Calculated properties

| formula | symmetry | system | experimental value | method | remark | result |
|---|---|---|---|---|---|---|
| Li2HfWO6 | P4/m, #83 | - | - | DFT (r2SCAN) | - | atomic volume 11.5 Å^3/atom |
| Cu2SiP2Cl2 | Fmm2, #42 | - | - | DFT (PBE) | - | calculated bandgap 0.36 eV |
| Ta6VSiC4 | P-6m2, #187 | - | - | DFT (PBEsol) | - | density of states N(E) averaged over approximately E_F ± 0.4 eV 0.581 states/eV per atom; electron spin polarization in an energy window around E_F 0.92 %; highest spin magnetic moment among all atomic sites 1.003 μB |
| AgCuAl2 | P-6m2, #187 | - | - | PET-OMat-S (machine-learned potential) | - | polycrystalline shear modulus in the Voigt-Reuss-Hill approximation 33.92 GPa; Young's modulus E in the Hill approximation 91.34 GPa; C11 132.9 GPa; C12 78.18 GPa; C13 72.82 GPa; C33 185.4 GPa |
| SrAl2ZrO6 | R32, #155 | at 8 GPa | - | HSE06@PBE | - | calculated minimum direct energy gap 5.642 eV |
| Si5C3 | P-43m, #215 | +3% biaxial strain in (001), no Poisson relaxation | - | PET-OMat-S (machine-learned potential) | - | energy relative to the unstrained structure 25.80 meV atom⁻¹; ⟨σ_∥⟩ (tension positive) 10.14 GPa |
| Ag3Sb | Pm-3m | at 20 GPa | - | DFT (PBEsol) | - | density of states N(E) averaged over approximately E_F ± 0.2 eV 0.265 states/eV per atom |
| beta-Li3N | P63/mmc | +1.5% biaxial strain in the (10-10) plane | - | DFT-LDA | without LO-TO splitting | maximum zone-center phonon frequency (no LO-TO splitting) 625 1/cm |
| MoSSe | - | 2D form | - | r2SCAN+rVV10 | doubtful | density of states N(E) averaged over approximately E_F ± 0.2 eV 0.423 states/eV per atom |
| rock salt hafnium nitride | - | - | bulk modulus = 306 GPa (rock salt) | DFT (PBEsol) | - | bulk modulus B 294 GPa |
| GaAlNAs | P3m1, #156 | - | - | DFT (PBEsol) | - | a 3.565 Å; c 5.990 Å; crystallographic density D_x 4.675 g/cm^3; mean nearest-neighbor separation 2.060 Å; distance from arsenic to the closest atom in its first coordination shell 2.353 Å; maximum distance from As to its first-shell neighbors 2.441 Å |
| ordered AlTe0.5S0.5 | Fmmm, #69 | at 2 GPa | - | rev-vdW-DF2 | - | density of states N(E) averaged over approximately E_F ± 0.2 eV 0.112 states/eV per atom |
| BaSrHfTiO6 | Pmmm, #47 | -3% strain applied along the [001] axis | - | MACE-MPA-0+D3(BJ) (machine-learned potential) | - | atomic volume 13.2 Å^3/atom |
| face-centered cubic copper | - | - | - | AM05 | - | density of states N(E) averaged over approximately E_F ± 0.2 eV 0.292 states/eV per atom; mean magnitude of the group velocity on the Fermi surface 10.96 10⁵ m/s |
| Ta2VC3 | Immm, #71 | +2.4% biaxial strain in (001), no Poisson relaxation | - | DFT-LDA | - | density of states N(E) averaged over approximately E_F ± 0.2 eV 0.480 states/eV per atom |
| TiAl3-type NbGa3 | - | at 15 GPa | - | DFT (r2SCAN) | - | density of states N(E) averaged over approximately E_F ± 0.2 eV 0.124 states/eV per atom |
| ordered PdSe1.5S0.5 | P2_1, #4 | - | - | rev-vdW-DF2 | - | ΔH_f -0.28 eV/atom |
| CoAl3 | P4_2/mnm, #136 | - | - | SevenNet-l3i5 (machine-learned potential) | - | lowest optical-branch frequency at the BZ center (negative for an imaginary mode) 33.30 1/cm |
| RuWO5 | Amm2, #38 | - | - | DFT (PBEsol) | - | atomic volume 12.8 Å^3/atom |
| Cs2AgYCl6 | Fm-3m | +3% uniaxial strain along [001] | - | HSE06@PBE | - | calculated minimum direct energy gap 5.805 eV |
| EuPd2PAs | P4mm, #99 | - | - | SevenNet-l3i5 (machine-learned potential) | - | C44 25.21 GPa |
| TaPbSe2 | P-6m2, #187 | [0001], [1-100] shear strain component = +4.5% | - | DFT (PBE) | - | density of states N(E) averaged over approximately E_F ± 0.2 eV 0.445 states/eV per atom; mean magnitude of the group velocity on the Fermi surface 4.901 10⁵ m/s; energy relative to the unstrained structure 1.098 meV atom⁻¹; shear component of the stress tensor 0.310 GPa |
| Hg6SSe4Te | P3m1, #156 | - | - | Stillinger-Weber (force field) | - | C44 16.66 GPa; Poisson's ratio (Voigt–Reuss–Hill average) 0.344; isotropic aggregate V_P 3.024 km/s; aggregate shear-wave velocity V_S 1.473 km/s; Debye temperature from elastic constants 161.4 K |
| CsPbCl3 (cesium lead chloride) | Pm-3m, #221 | in the CsHgCl3 lattice | unstrained CsPbCl3 (Pm-3m): C44 = 5.04 GPa (by ultrasound); unstrained CsPbCl3 (cubic perovskite, Pm-3m): shear modulus = 5.67 GPa (single crystal, 323 K, isotropic Hill average from single-crystal elastic constants, ultrasonic pulse) | PBE+D3 | - | polycrystalline shear modulus in the Voigt-Reuss-Hill approximation 15.79 GPa; Young's modulus E in the Hill approximation 43.11 GPa; C11 118.4 GPa; C12 20.49 GPa; C44 5.58 GPa |